{"compound": "alpha2-trititanium aluminide(0001) surface", "system": "6.9 Å thick film", "method": "EAM (force field)", "E_surf [J m-2]": 1.25}
{"compound": "MgGeO3", "space_group": "C2/m", "system": "(001) surface, 5.7 Å film", "method": "r²SCAN", "EA [eV]": 4.66}
{"compound": "rhombohedral copper gallium disulfide", "space_group": "#166", "system": "neutral missing Cu atom, 28 atoms per supercell, pure elements as reference", "method": "DFT-LDA", "remark": "doubtful: it includes the strain energy of another functional's geometry", "formation energy E_f [eV]": 0.10}
{"compound": "orthorhombic W3Ge2Si4(010) surface", "space_group": "#42", "system": "13.8 Å thick film", "method": "PET-OMat-S (machine-learned potential)", "E_surf [J m-2]": 1.62}
{"compound": "NbCoTe2", "system": "Mg atom occupying a Co lattice site in a sheet, 1 in every 8 substituted", "method": "GGA-PBEsol", "cell length a [Å]": 6.239, "b-axis length [Å]": 7.840, "thickness between the outermost atoms [Å]": 4.775, "mean dopant-site bond length (CN = 9) [Å]": 2.841, "relative change in area per atom [%]": 2.614}
{"compound": "body-centered cubic tungsten", "method": "r²SCAN", "volume per atom [Å^3/atom]": 15.9, "experiment": "volume = 15.85 Å³/atom (diffraction)"}
{"compound": "BiSbSTe2", "space_group": "R3m", "method": "PET-OMAD-S+D3(BJ) (machine-learned potential)", "bulk modulus B [GPa]": 47}
{"compound": "L10 PtFe(110) surface", "system": "3.8 Å thick film", "method": "GGA-PBEsol", "mean nearest-neighbour distance [Å]": 2.551, "slab thickness d between the centres of the outermost atoms [Å]": 1.864, "shortest interatomic contact [Å]": 2.536}
{"compound": "Cd5S4Te", "space_group": "R3m", "system": "(11-20) surface, 6.3 Å film", "method": "GGA-PBEsol", "E_surf [J m-2]": 0.37}
{"compound": "orthorhombic NaLiCu2O2", "space_group": "#71", "method": "r²SCAN", "theoretical energy band gap [eV]": 1.71}
{"compound": "monoclinic PtPdSi2(010) surface", "space_group": "#11", "system": "5.3 Å thick film", "method": "PET-MAD-S 1.6 (machine-learned potential)", "E_surf [J m-2]": 1.50}
{"compound": "tetragonal Sr2TiSnO6", "space_group": "#87", "method": "PET-MAD-S 1.6 (machine-learned potential)", "volume per atom [Å^3/atom]": 12.6}
{"compound": "monoclinic W2Mo2S7Se", "space_group": "#8", "system": "Cl atom occupying a S lattice site (site 4 of 7), 1 in every 14 substituted", "method": "PBE+D3(BJ)", "ΔE_sub [eV]": 1.47}
{"compound": "orthorhombic Na4AgCl5", "space_group": "#71", "system": "I atom occupying a Cl lattice site (site 2 of 3), 1 in every 15 substituted", "method": "PBE0@PBE", "theoretical largest E_g near the Fermi energy [eV]": 4.789, "theoretical gap between the highest occupied and lowest unoccupied levels [eV]": 4.789}
{"compound": "trigonal CdHg2SeTe2", "space_group": "#156", "system": "neutral Te on the Se site, 24 atoms per supercell, pure elements as reference", "method": "revPBE+D3(BJ)", "remark": "doubtful: it includes the strain energy of another functional's geometry", "formation energy E_f [eV]": 0.24}
{"compound": "orthorhombic TiNiSi2(100) surface", "space_group": "#59", "system": "7.7 Å thick film", "method": "GGA-PBE", "remark": "doubtful: it includes the strain energy of another functional's geometry", "E_surf [J m-2]": 1.22}
{"compound": "Cr2In", "space_group": "I4/mmm", "system": "(110) surface, 8.5 Å film", "method": "GGA-PBEsol", "theoretical energy band gap [eV]": 0.00}
{"compound": "rhombohedral ZnAl(11-20) surface", "space_group": "#166", "system": "4.3 Å thick film", "method": "WC", "remark": "doubtful: the k-mesh, or the interpolation on it, may be too coarse", "density of states within about 0.2 eV of the Fermi energy [states/eV per atom]": 0.426}
{"compound": "trigonal CdZn3S4(11-20) surface", "space_group": "#156", "system": "9.8 Å thick film", "method": "GGA-PBE", "ionisation energy [eV]": 6.12}
{"compound": "langasite-type Sr3Al3Si2TaO14", "system": "neutral native O interstitial, 46-atom host supercell", "method": "HSE06@PBE", "theoretical largest E_g near the Fermi energy [eV]": 6.570, "theoretical gap between the highest occupied and lowest unoccupied levels [eV]": 6.570}
{"compound": "BC8 germanium", "system": "neutral vacancy, 32-atom host supercell", "method": "GGA-PBEsol", "mean radial displacement of the defect's first coordination shell (positive outward) [Å]": -0.443, "maximum host-atom displacement Δr_max [Å]": 1.188}
{"compound": "HfWO4", "space_group": "Cmmm", "system": "Ta substituting for W, 1 in 4", "method": "r²SCAN", "cell length a [Å]": 6.779, "b-axis length [Å]": 6.974, "lattice parameter c [Å]": 3.048, "mean dopant-site bond length (CN = 6) [Å]": 2.021, "volumetric strain based on volume per atom [%]": 0.748}
{"compound": "tetragonal lanthanum nickel borocarbide", "space_group": "#139", "system": "neutral missing La atom, 30-atom host supercell", "method": "GGA-PBE", "density of states within about 0.4 eV of the Fermi energy [states/eV per atom]": 0.318}
{"compound": "trigonal In3Ga3Al2N8", "space_group": "#156", "system": "neutral missing Ga atom (site 3 of 3), 48-atom host supercell", "method": "GGA-PBE", "remark": "doubtful: the moment doesn't fit the electron count, so bands are partly filled on this k-mesh", "total spin magnetic moment of the cell [μB]": 2.81, "maximum site-projected spin moment [μB]": 0.459}